r2SCAN predicts that SrWO4 (#14) has a field gradient Vzz (Sr) of 7.61 ×10²¹ V/m², a field gradient's asymmetry (Sr) of 0.23, a quadrupole coupling size (Sr) of 56.1 MHz, a highest NQR line (Sr) of 9.32 MHz, a field gradient Vzz (W) of -19.1 ×10²¹ V/m² and a field gradient's asymmetry (W) of 0.85. As measured, SrWO4 (I41/a) has a quadrupole coupling of 22.4 MHz (for Sr, for ⁸⁷Sr, by nuclear magnetic resonance, on a powder).